Task: estimate the HSE06 hybrid DFT result for In6P4SbAs (Cm, no. 8) (+3% isotropic strain within the (010) plane).
Answer: volume 29 Å³ per atom

Q: What does SevenNet-0 (machine-learned potential) give for the La-Au-Co compound LaAuCo2 (R3m, no. 160)?
A: The volume is 19 Å³ per atom.

Task: estimate the GFN1-xTB (tight binding) result for gallium aluminum phosphide (GaAl2P3) (Immm, no. 71).
Answer: volume 18 Å³ per atom

As measured, TeO3 (R-3c) has a volume of 11.35 Å³/atom (diffraction).
Q: What does WC give for TeO3 (Pnna, no. 52)?
A: The volume is 13 Å³ per atom.

Task: estimate the MS-B86bl result for LiLa2AuO2Te2 (P-4m2, no. 115).
Answer: volume 22 Å³ per atom

Task: estimate the MS-B86bl result for RhAgCu4 (F-43m).
Answer: volume 13 Å³ per atom

Q: What does HSE06 hybrid DFT give for LaInOSe2 (Aem2, no. 39)?
A: The volume is 23 Å³ per atom.

Q: What does DFT (PBEsol) give for sodium aluminum oxide (NaAlO2) (I-42d, no. 122)?
A: The volume is 12 Å³ per atom.

Q: What does optB88-vdW give for Ag2ZnI4 (P-42m)?
A: The volume is 37 Å³ per atom.

Q: What does HISS+SOC give for In3SbTe2 (Immm) (at 0.5 GPa)?
A: The volume is 29 Å³ per atom.

Q: What does SevenNet-0 (machine-learned potential) give for lanthanum gallium aluminum germanide (La2GaAl2Ge) (P-6m2, no. 187) (-0.5% isotropic strain within the (0001) plane)?
A: The volume is 24 Å³ per atom.

Q: What does HSE06 hybrid DFT give for TaNbCr4 (F-43m)?
A: The volume is 13 Å³ per atom.

Q: What does MS-B86bl give for Sb2GaN2As (P3m1)?
A: The volume is 19 Å³ per atom.

Q: What does rev-vdW-DF2 give for LiScAuAl (F-43m)?
A: The volume is 16 Å³ per atom.

Q: What does r2SCAN meta-GGA give for barium rhenium hydride (Ba2ReH7) (Cm, no. 8) (+0.8% isotropic strain within the (001) plane)?
A: The volume is 15 Å³ per atom.

Task: estimate the PET-OMat-S (machine-learned potential) result for the Sc-Ni-Al compound Sc2NiAl (Pmm2, no. 25).
Answer: volume 18 Å³ per atom